First-principles data

- antifluorite Li2Te, -1.5% biaxial (001) strain at constant perpendicular cell length: HSE06 theoretical band gap 3.10 eV
- AlPt4Ti (space group #65), +3% biaxial (001) strain at constant perpendicular cell length: optB88-vdW theoretical band gap 0.00 eV
- CSi6Sn (space group #111), -2.4% isotropic strain within the (001) plane: BLYP theoretical band gap 0.00 eV
- B2LuO6Sc (space group #148), +1% strain along [0001], no Poisson relaxation: CAM-B3LYP theoretical band gap 9.91 eV
- AgBaGaPd (space group #160): r2SCAN theoretical band gap 0.00 eV
- Sr4BrCl7 (space group Pm): DD-RSH-CAM theoretical band gap 8.41 eV
- CSi (space group #24), at 10 GPa: r2SCAN theoretical band gap 0.00 eV; vs lab value: CSi (phase not stated) at ambient pressure: band gap 3.0 eV (indirect)
- Au2CdS3SnTe (space group #8): WC theoretical band gap 0.00 eV
- LiMgRbSe2 (space group #119): LDA theoretical band gap 2.50 eV
- ordered AgIn0.5Al0.5Se2 (space group #82): HSE06 theoretical band gap 1.60 eV
- CaBiS2Br (space group C2/m): GW (G0W0@PBE) theoretical band gap 3.04 eV
- BaAgSO (space group Pmmm): HSE06 theoretical band gap 0.00 eV
- CsH6IrKRb (space group #216): LDA theoretical band gap 3.08 eV
- Br6Tl2Zr (space group #12): LDA theoretical band gap 2.48 eV
- AlIn3N2PSb (space group #8): PBEsol theoretical band gap 0.00 eV
- AlBInP3 (space group #31): HSE06 theoretical band gap 1.20 eV
- HfPtRh (space group #44): PBEsol+DMFT theoretical band gap 0.00 eV
- CCdN2 (space group #122), -1.5% isotropic strain within the (100) plane: HSE06 theoretical band gap 3.80 eV
- CaPb3S5Sn (space group #44): HSE06 theoretical band gap 1.03 eV
- Al2BiInP2 (space group #156): HISS theoretical band gap 0.00 eV
- trigonal Se, +3% [0001] uniaxial strain: r2SCANh theoretical band gap 1.22 eV; vs lab value: unstrained Se (P3121): band gap 1.85 eV
- In2Rh2Sn (space group #164), -3% isotropic strain within the (0001) plane: HSEsol theoretical band gap 0.00 eV
- r-BS (space group #166): HSE06 theoretical band gap 2.97 eV; vs lab value: band gap 3.1 eV (rhombohedral layered r-BS, powder, 300 K, UV-visible absorption spectroscopy)
- Se2Si (space group #122), at 6 GPa: HSE06 theoretical band gap 2.49 eV; vs lab value: Se2Si (phase not stated) at ambient pressure: band gap 2.4 eV